Computed values

According to MS2, TiV$_2$ (space group Fd$\bar{3}$m, #227) (ε_[111] = -0.75%, uniaxial) has a DOS within ~0.2 eV of E$_F$ of 2.700 states/eV per atom.

At the MACE-MPA-0 (machine-learned potential) level, ordered InP$_{0.2}$As$_{0.4}$Sb$_{0.4}$ (space group R3m, #160) ((0001) biaxial strain, ε = +1%) shows a ΔE vs. the undeformed cell of 1.787 meV per atom and a mean in-plane stress σ$_∥$ (positive = tensile) of 0.901 GPa.

At the RPBE level, LiAg$_2$Cd (space group Fm$\bar{3}$m, #225) shows a V/N of 19 Å3/atom.

According to PBEsol, Sc2O3 (space group R-3c) has an electron effective mass of 1.64 m_e.

At the MACE-MPA-0 (machine-learned potential) level, NbSi$_5$C$_6$ (space group P3m1, #156) (remark: doubtful: the cell is unstable against strain in DFT) shows an elastic modulus C$_{44}$ of 103.5 GPa.

According to HSE06, lacunar spinel Mo$_4$AlS$_8$ (space group F$\bar{4}$3m, #216) has a maximum spin magnetic moment on a single atom of 0.239 Bohr magnetons.

According to MACE-MPA-0 (machine-learned potential), CsCl-type CaPd (space group Pm-3m) has a V/N of 22 Å3/atom.

At the PBEsol level, ordered MgSn$_{0.5}$Si$_{0.5}$O$_3$ (space group Cm, #8) shows a VRH shear modulus G of 45.28 GPa, a Young's modulus (Voigt–Reuss–Hill average) of 117.3 GPa, a ν$_H$ of 0.296, a polycrystalline P-wave velocity of 6.127 km/s and a S-wave velocity of the polycrystalline material of 3.300 km/s.

At the PBEsol level, scandium orthotantalate (space group P$\bar{4}$m2, #115) shows a calculated band gap of 2.5 eV.

At the GFN1-xTB (tight binding) level, ordered Ge$_{0.75}$Si$_{0.25}$ (space group P$\bar{6}$m2, #187) shows an elastic modulus C$_{44}$ of 30.54 GPa.

According to PBEsol, a sheet of InCl3 (remark: doubtful) has a harmonic mean of the directional hole effective masses of 1.429 m_e.

According to PBEsol, ordered Hf$_{0.75}$Zr$_{0.25}$Se$_2$ (space group Amm2, #38) ((001) biaxial strain, ε = -1%) has a cell length a of 4.525 Å, a lattice parameter b of 9.026 Å, a unit cell dimension c of 13.35 Å, a density of 7.665 g/cm^3, a mean nearest-neighbor separation of 2.638 Å and a shortest Se–neighbor distance in the first coordination shell of 2.632 Å.

According to vdW-DF2, an ultrathin sheet of ordered In$_{0.75}$Ga$_{0.25}$Se$_{0.75}$S$_{0.25}$ (strained -1.2% along both in-plane axes) (remark: doubtful) has a VBM depth below vacuum of 6.1 eV.

At the PBE level, HfTaSiGe (space group Pmm2) shows a density of 11.01 g/cm^3, a mean nearest-neighbor separation of 2.668 Å, a cell length a of 3.727 Å, a lattice parameter b of 7.695 Å, a unit cell dimension c of 4.839 Å and a ⟨d⟩ from the Ta site to its 12 NNs of 2.924 Å.

At the PET-MAD-S 1.6 (machine-learned potential) level, Ta$_2$VN$_3$ (space group P$\bar{6}$m2, #187) (remark: without LO-TO splitting) shows a highest-frequency Γ mode without LO–TO splitting of 839 1/cm.

At the PBEsol level, In$_7$P$_5$As$_2$ (space group R3m, #160) (ε_[0001] = +2.4%, uniaxial) shows a V/N of 27 Å3/atom.

At the r2SCAN level, AgAu$_3$S$_2$ (space group C2/m, #12) shows a harmonic mean of the directional hole effective masses of 1.628 m_e.

At the SevenNet-l3i5 (machine-learned potential) level, Hf$_2$TaC$_3$ (space group P$\bar{3}$m1, #164) (remark: without LO-TO splitting) shows a highest-frequency Γ mode without LO–TO splitting of 624 1/cm.

In the lab, BaTiO3 (P4mm) shows a band gap of 3.2 eV (tetragonal, approximate). At the GW (G0W0@PBEsol) level, tetragonal BaTiO3 (space group P4mm) shows a calculated band gap of 3.4 eV.

At the PBE level, a sheet of Zn2NBr (-1% biaxial strain in its plane) (remark: doubtful) shows a VBM depth below vacuum of 4.1 eV.

According to PBEsol, HfNiSi$_2$ (space group Pmn2$_1$, #31) ((001) biaxial strain, ε = +1.5%) has a longest Ni–X distance (X = first-shell neighbor) of 2.569 Å and an ε$_{zz}$ (z normal to the (001) plane) of -1.143 %.

Experiment gives GaAlO3 (alloy, R-3c) a band gap of 6.45 eV (film, XPS energy-loss onset). According to mBJ, GaAlO$_3$ (space group R$\bar{3}$, #148) has a calculated band gap of 5.7 eV.

At the PBE level, ordered Cs$_2$Hg$_{0.5}$Cd$_{0.5}$Te (space group R$\bar{3}$m, #166) ((0001) biaxial strain, ε = -1%) shows an ε$_{zz}$ (z normal to the (0001) plane) of 0.515 %.

According to PET-OMat-S (machine-learned potential), Cr4GaTlC2 (space group P-6m2) has a bulk modulus B$_0$ of 130 GPa.

According to PET-OMat-S (machine-learned potential), HfSiC$_2$ (space group P3m1, #156) has a heat of formation of -0.1 eV per atom.

According to bond-order (force field), Cd2ZnTe3 (space group Imm2) (-3% biaxial strain in the (010) plane, other dimensions held) has a min. optical phonon freq. at Γ (imag. as negative) of 59.25 1/cm.

At the PBE+D3(BJ) level, Nb₃ReS₄Se₄ (space group P3m1) shows a DOS within ~0.4 eV of E$_F$ of 0.672 states/eV per atom.

When unstrained HgSe (F-43m) is measured, the highest zone-centre phonon is 133 cm⁻¹ (90 K, Raman scattering). At the PET-MAD-S 1.6 (machine-learned potential) level, zinc blende mercury(II) selenide ((111) in-plane biaxial strain of +2.4%, no out-of-plane cell relaxation) (remark: without LO-TO splitting) shows a highest-frequency Γ mode without LO–TO splitting of 99 1/cm.

At the TPSS level, hafnium monosilicide (space group Cmmm, #65) shows a DOS within ~0.2 eV of E$_F$ of 0.417 states/eV per atom and a mean Fermi velocity ⟨v$_F$⟩ of 5.218 10⁵ m/s.

According to PBEsol, Fe$_7$Pt$_8$Mn (space group Cmmm, #65) has a heat of formation of -0.2 eV per atom.

At the PET-MAD-S 1.6 (machine-learned potential) level, TlInAsBr (space group Fmmm, #69) ((001) biaxial strain, ε = -1.5%) shows a V/N of 29 Å3/atom.

At the r2SCAN level, ordered GaP$_{0.5}$Sb$_{0.5}$ (space group P3m1, #156) shows a V/N of 24 Å3/atom.